Calculated properties

Formula; Symmetry; System; Functional; Remark; Result; measured
rhombohedral Sn₂NiPd₃Sb₆; #148; under biaxial strain of +1% in the (101̄0) plane; DFT-r2SCAN; -; "cell length c 11.27 Å; mass per unit volume 8.171 g cm⁻³; mean NN distance 2.634 Å; minimum distance from Sn to its nearest neighbors 2.671 Å; maximum first-shell bond length around tin 2.887 Å; lattice strain perpendicular to the (101̄0) planes -1.270 %"; -
Z phase (CrNbN); -; under biaxial strain of +0.8% in the (100) plane; DFT-r2SCAN; -; "cell length c 7.418 Å; mass per unit volume 7.852 g cm⁻³; mean NN distance 2.089 Å; minimum distance from N to its nearest neighbors 2.058 Å; maximum first-shell bond length around nitrogen 2.353 Å; lattice strain perpendicular to the (100) planes -0.525 %"; unstrained CrNbN (Z phase, tetragonal, P4/nmm): c = 7.391 Å
Mg2CdZn2Se5; I-4m2; +2.4% uniaxial strain along [100]; DFT-HSE06; -; "cell length c 29.08 Å; mass per unit volume 4.437 g cm⁻³; mean NN distance 2.538 Å; minimum distance from Mg to its nearest neighbors 2.560 Å; maximum first-shell bond length around magnesium 2.578 Å; average transverse strain -0.770 %"; -
tetragonal PtMn₃; #115; under biaxial strain of +1.5% in the (100) plane; DFT-PBEsol; -; "cell length c 3.808 Å; mass per unit volume 11.66 g cm⁻³; mean NN distance 2.573 Å; minimum distance from Mn to its nearest neighbors 2.567 Å; maximum first-shell bond length around manganese 2.726 Å; lattice strain perpendicular to the (100) planes -1.109 %"; -
hexagonal TiLa₃Sb₅; #193; -1% uniaxial deformation along [112̄0]; DFT-r2SCAN; -; "cell length c 6.305 Å; mass per unit volume 7.075 g cm⁻³; mean NN distance 3.040 Å; minimum distance from Sb to its nearest neighbors 2.850 Å; maximum first-shell bond length around antimony 3.584 Å"; unstrained TiLa3Sb5 (P63/mcm): c = 6.278 Å (295 K, powder X-ray diffraction)
Al3B4N7; R3m; +0.5% uniaxial strain along [11-20]; DFT-r2SCAN; -; "cell length c 48.23 Å; mass per unit volume 3.347 g cm⁻³; mean NN distance 1.617 Å; minimum distance from B to its nearest neighbors 1.519 Å; maximum first-shell bond length around boron 1.716 Å; average transverse strain -0.112 %"; -
tetragonal LiNaFr₂Se₂; #115; -1.5% uniaxial deformation along [100]; DFT-HSE06; -; "cell length c 8.261 Å; mass per unit volume 5.370 g cm⁻³; mean NN distance 3.117 Å; minimum distance from Na to its nearest neighbors 2.832 Å; maximum first-shell bond length around sodium 2.857 Å; average transverse strain 0.402 %"; -
tetragonal BiBaCs; #129; at 3 GPa; DFT-HSE06; -; "cell length c 8.779 Å; mass per unit volume 5.707 g cm⁻³; mean NN distance 3.491 Å; average Ba-site bond length (4 nearest neighbors) 3.433 Å"; -
FeCo8; I4/mmm; -1% uniaxial strain along [100]; DFT-PBEsol; -; "cell length c 3.488 Å; mass per unit volume 9.317 g cm⁻³; mean NN distance 2.419 Å; minimum distance from Co to its nearest neighbors 2.403 Å; maximum first-shell bond length around cobalt 2.496 Å; average transverse strain 0.295 %"; -
tetragonal CHN; #107; -; r2SCAN+D3(BJ); -; "cell length c 4.275 Å; mass per unit volume 1.165 g cm⁻³; mean NN distance 1.104 Å"; -
C11b AlCr₂; #139; -2% uniaxial deformation along [100]; DFT-r2SCAN; -; "cell length c 8.691 Å; mass per unit volume 5.926 g cm⁻³; mean NN distance 2.433 Å; minimum distance from Cr to its nearest neighbors 2.344 Å; maximum first-shell bond length around chromium 2.344 Å; average transverse strain 0.541 %"; "unstrained AlCr2 (C11b, I4/mmm): a = 3.005, c = 8.648 Å; unstrained AlCr2 (I4/mmm): density = 5.633 g/cm³ (X-ray)"
beta-Ni₄Mo; -; under biaxial strain of -1% in the (110) plane; DFT-r2SCAN; -; "cell length c 3.487 Å; mass per unit volume 9.773 g cm⁻³; mean NN distance 2.482 Å; minimum distance from Mo to its nearest neighbors 2.496 Å; maximum first-shell bond length around molybdenum 2.554 Å; lattice strain perpendicular to the (110) planes 1.074 %"; unstrained Ni4Mo (D1a, I4/m): a = 5.72, c = 3.56 Å
rhombohedral Rb₃TeO₃F₃; #146; -; DFT-r2SCAN; doubtful: two programs disagree under PBEsol; cell length c 15.55 Å; -
rhombohedral NbS₂ (niobium(IV) sulfide); #166; -1% uniaxial deformation along [112̄0]; r2SCAN+D3(BJ); -; "cell length c 18.16 Å; mass per unit volume 4.412 g cm⁻³; mean NN distance 2.469 Å; minimum distance from S to its nearest neighbors 2.469 Å; maximum first-shell bond length around sulfur 2.474 Å; average transverse strain 0.212 %"; unstrained NbS2 (phase not stated): density = 4.4 g/cm³
tetragonal Bi₄CuPd₃Sr₂; #115; -1.6% uniaxial deformation along [100]; DFT-r2SCAN; -; "cell length c 11.21 Å; mass per unit volume 9.143 g cm⁻³; mean NN distance 2.900 Å; minimum distance from Pd to its nearest neighbors 2.713 Å; maximum first-shell bond length around palladium 2.805 Å; average transverse strain 0.644 %"; -
CaAg2Si2; I4/mmm; +1.2% biaxial strain in the (100) plane; DFT-r2SCAN; -; "cell length c 10.67 Å; mass per unit volume 5.358 g cm⁻³; mean NN distance 2.604 Å; minimum distance from Ag to its nearest neighbors 2.607 Å; maximum first-shell bond length around silver 2.627 Å; lattice strain perpendicular to the (100) planes -0.840 %"; -